* InGaS₂Se in Cmc2₁, -1.5% strain applied along the [010] axis: HSE06+D3(BJ) (remark: without LO-TO splitting) highest-frequency Γ mode without LO–TO splitting 401 cm^-1
* zinc blende manganese(II) oxide: r2SCAN+rVV10 DOS near EF (about ±0.4 eV) 0.112 states/eV per atom, spin polarization P close to the Fermi level 99.56 %, largest atomic spin magnetic moment 4.237 μB; vs measured: MnO (Fm-3m): ordered moment 4.58 μB (for Mn)
* δ′-dititanium nitride: r2SCAN meta-GGA V/N 12.6 Å^3/atom; vs measured: volume 12.58 Å³/atom (diffraction)
* MgHgO₂ in R3̄m: AFQMC cohesive energy Ec 3.607 eV atom⁻¹
* MoSi₂C₃ in I4̄m2: DFT (PBEsol) C33 371.6 GPa, C44 85.47 GPa, polarization-averaged intraband plasma energy 3.626 eV, intraband plasma energy for polarisation parallel to the basal plane 4.092 eV, ħω_p,c 2.438 eV, direction-averaged ρλ 13.29 10⁻¹⁶ Ω m²
* Sn₂TeSe₄S₂ in C2: DFT-LDA (remark: doubtful: it includes the strain energy of another functional's geometry) alloy formation enthalpy from the P3̄1m parent compounds Sn₂TeS₆ and Sn₂TeSe₆ 2.290 meV/atom
* Li₂CoSnS₄ in I4̄2m: DFT (PBEsol) bulk modulus 46 GPa
* InGaAl₂P₂Sb₂ in Pm: DFT-LDA G_VRH 35.00 GPa, Hill-averaged Young's modulus 89.21 GPa, highest Γ-point phonon frequency of the simulation cell 438.5 cm^-1, alloy formation enthalpy from the Pmc21 parent compounds GaAlPSb and InAlPSb 9.900 meV/atom, isotropic Poisson ratio (VRH) 0.275, calculated Vickers hardness (empirical relation) 5.285 GPa
* YZr₂N₃ in P3̄m1: r2SCAN meta-GGA ρ_calc 6.792 g/cm³, average distance from each atom to its closest neighbor 2.317 Å, unit cell dimension a 3.298 Å, c 8.132 Å, mean Zr-site bond distance (CN = 6) 2.303 Å
* Zn₂InNO₂ in Cmc2₁: PBE0 calculated energy band gap 2.36 eV
* SrCd2O3 in Cmmm: BLYP lowest zone-center optical phonon frequency (negative if imaginary) -162.3 cm^-1
* Ag₂Cu₂TiTe₄ in I4̄2m, ε_biax = +0.75% in the (001) plane: HSE06 hybrid DFT lowest zone-center optical phonon frequency (negative if imaginary) 43.99 cm^-1
* LiHfNO in Pmmn: r2SCAN meta-GGA V/N 10.6 Å^3/atom
* VRh in Cmmm, ε_biax = +3% in the (100) plane: DFT (PBEsol) calculated energy band gap 0.00 eV
* ZrTiSi₂ in Amm2: MS-PBEl DOS near EF (about ±0.4 eV) 0.398 states/eV per atom, alloy formation enthalpy from the Cmcm parent compounds ZrSi and TiSi 36.27 meV/atom
* RbCdAs in P4/nmm, at the lattice parameters of KCdAs: TPSSh calculated lowest direct bandgap 1.168 eV